First-principles data

- lutetium zirconium tin antimonide (Lu2Zr4SnSb2) (No. 139): r2SCAN formation energy -0.7 eV per atom
- cesium manganese titanium bromide (Cs2MnTiBr6) (No. 123): r²SCAN+U+rVV10 largest atomic moment 4.53 μB, magnetisation 0.00 T, lead of parallel spins over the best other order -18 meV per magnetic atom
- sodium vanadium oxide (NaVO3) (No. 80): r²SCAN+U density 3.18 g/cm³; vs lab value: NaVO3 (β, metamunirite, Pnma): density 2.877 g/cm³ (synthetic, specific gravity)
- zirconium rhenium silicide (ZrReSi) (No. 189): r2SCAN density 10.56 g/cm³, cohesive energy 6.80 eV/atom, states at Fermi level 0.24 per eV per atom
- Rb-Pt-Pb compound Rb2Pt2Pb (No. 72): r2SCAN volume 36 Å³ per atom
- copper manganese gallium telluride (CuMn2GaTe4) (No. 121): HSE06 theoretical band gap 1.8 eV
- InSiI5 (No. 2): r²SCAN+rVV10 formation energy -0.4 eV per atom
- Tl4MnS3 (P-3m1): r2SCAN volume 28 Å³ per atom
- lithium ruthenium boride (LiRuB) (No. 113): r2SCAN magnetic moment 0.0 μB per atom
- Pt-Ga-Al compound PtGaAl (No. 127): r2SCAN magnetic moment 0.0 μB per atom
- lithium titanium iodide (Li6TiI8) (No. 225): r2SCAN formation energy -1.3 eV per atom
- MnN4H8Cl2 (No. 12): r²SCAN+rVV10 volume 10 Å³ per atom; vs lab value: volume 10.02 Å³/atom (diffraction)